Q: What does PET-OMat-S (machine-learned potential) give for CaCdSn2 (space group P4/mmm, #123)?
A: The formation energy is -0.39 eV/atom.

Task: estimate the PBE result for face-centered cubic ruthenium.
Answer: volume 13.8 Å³/atom
Measurements on Ru (P63/mmc) find a volume of 13.57 Å³/atom (diffraction).

Task: estimate the PBE result for Zr2Nb3N5 (space group R-3m, #166) (in the Ru2Nb3N5 lattice).
Answer: mean distance to the nearest neighbour 2.181 Å and mean distance from the Zr site to its 6 nearest neighbours 2.213 Å

Q: What does PBE give for CdHgSbCl (space group P3m1, #156) (external pressure of 0.5 GPa)?
A: The lattice constant a is 4.772 Å, the lattice constant c is 7.053 Å, the density is 5.614 g/cm³, the mean distance to the nearest neighbour is 2.734 Å and the mean distance from the Sb site to its 4 nearest neighbours is 2.764 Å.

Task: estimate the r2SCAN result for PbCd2SeTe2 (space group Imm2, #44) (external pressure of 2 GPa).
Answer: calculated smallest direct gap 1.477 eV

Task: estimate the PET-OMat-S (machine-learned potential) result for KNbO3 (space group Amm2) (+2% biaxial strain in the (100) plane).
Answer: energy relative to the unstrained cell 3.548 meV/atom and mean in-plane stress, positive in tension 1.829 GPa

Q: What does PBEsol give for Na3WN3 (space group Cc) (+1% biaxial strain in the (010) plane) (remark: doubtful)?
A: The hole mass (harmonic mean over directions) is 3.200 m_e.

Q: What does PBEsol give for LaAsIn2O6 (space group P-3m1, #164)?
A: The formation energy is -1.83 eV/atom.

Q: What does PBE give for barium aluminum tantalate (Ba2AlTaO6) (space group P4/mmm, #123) (in the Sr2AlTaO6 lattice) (remark: doubtful)?
A: The electron effective mass is 0.41 m_e.

Task: estimate the GFN1-xTB (tight binding) result for NbMoS3Se (space group P3m1, #156) (remark: without LO-TO splitting).
Answer: highest zone-center phonon 365 cm-1

Q: What does HSE06@PBE give for a sheet of CdSeMoO6 (+1% biaxial strain in its plane)?
A: The ionization potential is 9.65 eV.

Task: estimate the PBEsol result for TiSi3O8 (space group Cmmm, #65).
Answer: formation energy -2.82 eV/atom

Q: What does GFN1-xTB (tight binding) give for HfTi3C3N (space group R3m) (-1% biaxial strain in the (0001) plane)?
A: The volume is 10.0 Å³/atom.

Q: What does PET-OMat-S+D3(BJ) (machine-learned potential) give for half-Heusler HfNiSi (external pressure of 4 GPa) (remark: without LO-TO splitting)?
A: The highest zone-center phonon is 332 cm-1.

Task: estimate the HSE06@PBE result for SnSiO4 (space group Cmmm, #65) (+3% isotropic strain within the (001) plane).
Answer: calculated smallest direct gap 3.559 eV

Q: What does HSE06@PBE give for MgZn2Se3 (space group P3m1, #156)?
A: The calculated band gap is 2.54 eV.

Q: What does PET-OMAD-S (machine-learned potential) give for BST50 (BaSrTi2O6) (space group Amm2, #38) (+3% [010] uniaxial strain, lateral dimensions fixed)?
A: The energy relative to the unstrained cell is 9.186 meV/atom and the uniaxial stress, positive in tension is 7.677 GPa.

Task: estimate the HSE06 result for HfZrTi2O8 (space group C222).
Answer: calculated band gap 3.75 eV

Q: What does rigid-ion Morse (force field) give for cubic barium titanate (-2.4% isotropic strain within the (001) plane)?
A: The volume is 12.6 Å³/atom.
In experiments on unstrained BaTiO3 (Pm-3m), the volume is 12.87 Å³/atom (diffraction).

Task: estimate the LDA result for La4Al3FeO12 (space group Im-3m, #229) (-1.2% isotropic strain within the (001) plane).
Answer: magnetic moment 0.25 μB/atom

Task: estimate the r2SCAN result for Be3MgO4 (space group I-42m, #121).
Answer: lattice constant a 4.032 Å, lattice constant c 7.801 Å, density 3.020 g/cm³ and mean distance to the nearest neighbour 1.694 Å

Q: What does PBEsol give for CoAgTe4 (space group P21/c)?
A: The volume is 23.1 Å³/atom.

Task: estimate the GW (G0W0 from LDA) result for tetragonal lead titanate (space group P4mm, #99) (+2.4% (001) biaxial strain, out-of-plane dimension fixed).
Answer: calculated band gap 3.25 eV

Task: estimate the AM05 result for TiPtAl2 (space group Fm-3m, #225) (ε_[110] = -1%, uniaxial).
Answer: magnetic moment 0.50 μB/atom